{"formula": "LuPtCu4", "sg": "F-43m", "xc": "PET-OMat-S (machine-learned potential)", "formation energy [eV/atom]": -0.42}
{"formula": "monoclinic InAlTe3", "sg": "Cm", "xc": "optB88-vdW", "remark": "doubtful: it includes the strain energy of another functional's geometry", "formation energy [eV/atom]": -0.30}
{"formula": "rhombohedral SnPbSTe", "sg": "R3m", "xc": "MACE-MPA-0 (machine-learned potential)", "formation energy [eV/atom]": -0.41}
{"formula": "paraelectric lithium niobate", "sg": "R-3c", "xc": "PBE", "remark": "doubtful: it includes the strain energy of another functional's geometry", "formation energy [eV/atom]": -2.56, "measured": "LiNbO3 (rhombohedral, R3c): formation enthalpy -1342 kJ/mol (powder, 298 K, oxide melt solution calorimetry with thermochemical cycle)"}
{"formula": "orthorhombic BaSrBi", "sg": "Imm2", "xc": "LDA", "remark": "doubtful: it includes the strain energy of another functional's geometry", "formation energy [eV/atom]": -0.86}
{"formula": "orthorhombic BaHgFeAs2", "sg": "F222", "xc": "r²SCAN", "remark": "doubtful: it includes the strain energy of another functional's geometry", "formation energy [eV/atom]": -0.42}
{"formula": "rhombohedral CdHfCl6", "sg": "R-3m", "xc": "PBE", "remark": "doubtful: it includes the strain energy of another functional's geometry", "formation energy [eV/atom]": -1.60}
{"formula": "triclinic copper tungstate", "sg": "P-1", "xc": "LDA", "remark": "doubtful", "formation energy [eV/atom]": -2.01, "measured": "formation enthalpy -1105 kJ/mol (298 K)"}
{"formula": "BaPtAs", "sg": "P213", "xc": "PET-OMat-S (machine-learned potential)", "formation energy [eV/atom]": -0.98}
{"formula": "SiSn", "sg": "P63mc", "xc": "revPBE", "formation energy [eV/atom]": 0.17}
{"formula": "hexagonal NbWMo2S8", "sg": "P-6m2", "xc": "LDA", "remark": "doubtful: it includes the strain energy of another functional's geometry", "formation energy [eV/atom]": -1.08}
{"formula": "orthorhombic SnSSe", "sg": "I2_12_12_1", "xc": "MACE-MPA-0+D3(BJ) (machine-learned potential)", "formation energy [eV/atom]": -0.38}
{"formula": "monoclinic CaZrPd4P4", "sg": "C2/m", "xc": "SevenNet-0 (machine-learned potential)", "remark": "doubtful: it relaxed to a cell whose proportions differ from the given one's by over 8%", "formation energy [eV/atom]": -0.78}
{"formula": "hexagonal ordered Mg0.25Zn0.75Te", "sg": "P6_3mc", "xc": "LDA", "remark": "doubtful: it includes the strain energy of another functional's geometry", "formation energy [eV/atom]": -0.36}
{"formula": "Sc2TiBiO6", "sg": "R3", "xc": "PBE", "remark": "doubtful: it includes the strain energy of another functional's geometry", "formation energy [eV/atom]": -2.70}
{"formula": "orthorhombic CoNiGeSi", "sg": "Pmn2_1", "xc": "WC", "remark": "doubtful: it includes the strain energy of another functional's geometry", "formation energy [eV/atom]": -0.43}